First-principles data

With PBE+D3(BJ), we obtain for WMoTe4 [Cm] (at 1 GPa) an average volume per atom of 23.9 Å3/atom.

With DFT-PBE, we obtain for GeSi9C2 [P3m1, no. 156] (biaxially strained by +2.25% in the (0001) plane) a cell parameter a of 3.731 Å, a c lattice constant of 18.17 Å, a volumetric mass density of 2.649 g cm⁻³, a mean nearest-neighbor separation of 2.184 Å, a shortest center-to-vertex distance in the Ge coordination polyhedron of 2.353 Å and a longest Ge bond length in the first coordination shell of 2.414 Å.

Calculations on HfGeTi2O8 [Pmm2, no. 25] with DFT-PBE yield a calculated direct band gap of 2.218 eV.

Calculations on Sn5SSeTe3 [I4mm, no. 107] (biaxially strained by +2% in the (110) plane) with CHGNet 0.3.0 (machine-learned potential) yield an E_strained − E_unstrained of 1.458 meV/atom and an average in-plane normal stress (+ tensile, − compressive) of 0.360 GPa.

With DFT-PBEsol, we obtain for quartz (SiO2) [P3121, no. 152] (biaxially strained by -3% in the (0001) plane) a lattice strain perpendicular to the (0001) planes of 0.607 %.

Calculations on Fe3Co2Ni [Cmmm, no. 65] (+1.5% strain applied along the [100] axis) with DFT-PBEsol yield a cell parameter a of 3.852 Å, a b of 11.48 Å, a c lattice constant of 2.977 Å, a volumetric mass density of 8.676 g cm⁻³, a mean nearest-neighbor separation of 2.419 Å and a shortest center-to-vertex distance in the Fe coordination polyhedron of 2.405 Å.

Calculations on Nb5C6 [P63/mcm] with SevenNet-l3i5 (machine-learned potential) (remark: without LO-TO splitting) yield an ω_max(Γ) of 725 cm⁻¹.

Calculations on K2SeBr6 [Fm-3m] (-1% biaxial strain in the (001) plane) with GLLB-SC yield an electron effective mass of 0.36 m_e.

Calculations on LaPt3Ga2 [P6/mmm, no. 191] (biaxially strained by +3% in the (0001) plane) with r²SCAN+rVV10 yield an average volume per atom of 18.9 Å3/atom.

Calculations on CaSn2O5 [Cmcm, no. 63] with DFT (LDA) yield a calculated direct band gap of 1.835 eV.

With DFT-PBEsol, we obtain for Cu2Sb-type Mn2Sb (remark: not the ground state) a mean density of states in a window of roughly ±0.2 eV centred on EF of 0.947 states/eV per atom, a degree of spin polarisation around EF of -6.34 % and a largest local spin magnetic moment μ_spin of 2.861 μ_B. When it is measured, the ordered moment is 3.87 μB (Cu2Sb type, for Mn, M(II) site).

With PW91, we obtain for InVCGe [R3m, no. 160] (remark: doubtful: it includes the strain energy of another functional's geometry) a ΔHf of 0.63 eV/atom.

Calculations on InAlPAs [P3m1] (-2.4% biaxial strain in the (0001) plane, other dimensions held) with DFT-PBE (remark: without LO-TO splitting) yield an ω_max(Γ) of 396 cm⁻¹.

With vdW-DF, we obtain for NbWHf2O8 [Pm, no. 6] (cell parameters taken from NbWTi2O8) a mean density of states in a window of roughly ±0.4 eV centred on EF of 0.314 states/eV per atom.

Calculations on Al3PAs2 [I-4m2, no. 119] (+2.25% strain applied along the [100] axis) with PBE+D3(BJ) yield an average volume per atom of 22.2 Å3/atom.

Calculations on NbSiC2 [P3m1, no. 156] with DFT-PBEsol yield an average volume per atom of 12.1 Å3/atom.

With rSCAN, we obtain for calcite-type VBO3 (opposite spins on successive (0001) layers) (remark: doubtful: it includes the strain energy of another functional's geometry) an energy difference E − EFM (reference initialized as FM) of 37.03 meV per V atom.

With DFT-PBE, we obtain for β-AlNi (biaxially strained by +4.5% in the (111) plane) a cell parameter a of 2.963 Å, a volumetric mass density of 5.481 g cm⁻³, a mean nearest-neighbor separation of 2.459 Å, a shortest center-to-vertex distance in the Ni coordination polyhedron of 2.459 Å, a longest Ni bond length in the first coordination shell of 2.601 Å and a lattice strain perpendicular to the (111) planes of -1.831 %. Experimentally, unstrained AlNi (Pm-3m) has a = 2.88 Å and a density of 5.86 g/cm³.

With DFT-PBE, we obtain for Lu [P63/mmc] a mean density of states in a window of roughly ±0.2 eV centred on EF of 1.738 states/eV per atom, a mean magnitude of the group velocity on the Fermi surface of 2.944 10⁵ m/s, an intraband plasma frequency ωp (isotropic average) of 4.101 eV, a free-carrier plasma energy in the ab plane of 3.463 eV, a Drude plasma energy ħω_p along the c axis of 5.146 eV and a (ρλ)_avg over directions of 9.903 10⁻¹⁶ Ω m².

Calculations on Hg5SeTe4 [Cm, no. 8] (biaxially strained by -0.5% in the (001) plane) with Stillinger-Weber (force field) yield an E_strained − E_unstrained of 0.319 meV/atom and an average in-plane normal stress (+ tensile, − compressive) of -0.308 GPa.

With PW91, we obtain for Bi2TiAlO6 [Fm-3m, no. 225] (remark: doubtful: it includes the strain energy of another functional's geometry) a ΔHf of -1.98 eV/atom.

Calculations on Ca2NH [P-6m2, no. 187] (at a pressure of 6 GPa) with DFT (r2SCAN) yield an average volume per atom of 16.4 Å3/atom. In the lab, Ca2NH (Fd-3m) at ambient pressure shows a volume of 16.28 Å³/atom (293 K, diffraction).

With DFT-PBEsol, we obtain for CrVHfN3 [I4mm, no. 107] (remark: doubtful) a total magnetic moment per atom of 0.22 μ_B/atom.

Calculations on WZrS4 [P-6m2] (-1.5% biaxial strain in the (0001) plane) with PBE+D3(BJ) yield a cell parameter a of 3.284 Å, a c lattice constant of 12.12 Å, a volumetric mass density of 5.917 g cm⁻³, a mean nearest-neighbor separation of 2.474 Å, a shortest center-to-vertex distance in the Zr coordination polyhedron of 2.512 Å and a longest Zr bond length in the first coordination shell of 2.512 Å.

With SevenNet-l3i5 (machine-learned potential), we obtain for Co3Ga2Sn2 [Cm] a ΔHf of -0.17 eV/atom.

Calculations on TiMoS2Se2 [P3m1] with optB88-vdW yield a mean density of states in a window of roughly ±0.4 eV centred on EF of 0.245 states/eV per atom.

With DFT (LDA), we obtain for In5AsSb4 [P4/mmm] a cell parameter a of 3.835 Å, a c lattice constant of 16.62 Å, a volumetric mass density of 7.717 g cm⁻³ and a mean nearest-neighbor separation of 3.150 Å.

With PET-OMat-S (machine-learned potential), we obtain for W2C [Pbcn] (remark: without LO-TO splitting) an ω_max(Γ) of 710 cm⁻¹.

With MACE-MPA-0 (machine-learned potential), we obtain for Ni3CuIn2 [P-6m2, no. 187] a C11 of 170.8 GPa, a C12 of 178.7 GPa, a C13 of 50.69 GPa, a C33 of 244.6 GPa and a C44 of 20.08 GPa.

With PBE+D4, we obtain for KH3F4 [R-3c, no. 167] (+4.5% strain applied along the [1-100] axis) an electron effective mass of 0.61 m_e.

With DFT-PBEsol, we obtain for Ge2Si [P3m1, no. 156] (biaxially strained by +3% in the (0001) plane) a cell parameter a of 4.078 Å, a c lattice constant of 9.575 Å, a volumetric mass density of 4.174 g cm⁻³, a mean nearest-neighbor separation of 2.431 Å, a shortest center-to-vertex distance in the Si coordination polyhedron of 2.408 Å and a longest Si bond length in the first coordination shell of 2.470 Å.

With DFT-PBE, we obtain for GaAl4P5 [I-4m2] (-1% biaxial strain in the (001) plane) a cell parameter a of 3.857 Å, a c lattice constant of 27.75 Å, a volumetric mass density of 2.675 g cm⁻³, a mean nearest-neighbor separation of 2.375 Å, a shortest center-to-vertex distance in the Al coordination polyhedron of 2.372 Å and a longest Al bond length in the first coordination shell of 2.376 Å.